Within PBEsol, a neutral Ba vacancy in BaTiO3 [Pm] (under -1% of biaxial strain in the (001) plane, 30-atom cell, from the pure elements) is found to have an E_form of 8.9 eV. Within PBEsol, a neutral aluminum-site vacancy (next to 2 Al and 1 Cu) in Hf-Cu-Al compound Hf₂CuAl₃ [Cm] (36-atom cell) is found to have a DOS near EF (about ±0.4 eV) of 0.460 states/eV per atom. Within r²SCAN, a neutral P vacancy in CsSbP2O8 [P-3] (36-atom cell) is found to have a mean outward displacement of first-shell atoms from the defect site of -0.613 Å and a maximum change in position of a host atom of 2.472 Å. copper silver sulfide [Cmcm] was studied in HSE06+D3(BJ), where its computed max. energy gap near EF equals 1.090 eV and its computed highest occupied to lowest unoccupied eigenvalue gap equals 1.090 eV. Measurements on AgCuS (room-temperature orthorhombic (beta), Cmc21) find a band gap of 0.9 eV (optical diffuse reflectance). The (010) surface of Ti3CrN4 [C2/m] (4.4 Å film) was studied in PBEsol, where its surface formation energy equals 2.9 J m⁻². Within LDA, magnesium incorporated on the silver sublattice in Ag-Al compound AgAl₆ [C2/m] (1 in 4) (remark: doubtful) is found to have a DOS near EF (about ±0.4 eV) of 0.382 states/eV per atom. Within PET-OMat-S (machine-learned potential), the (100) surface of Ag-Al compound AgAl₃ [C2/m] (9.6 Å film) is found to have a surface formation energy of 0.6 J m⁻². CsLaNF [R3m] was studied in PBE (remark: without LO-TO splitting), where its highest Γ-point phonon frequency equals 400 cm⁻¹.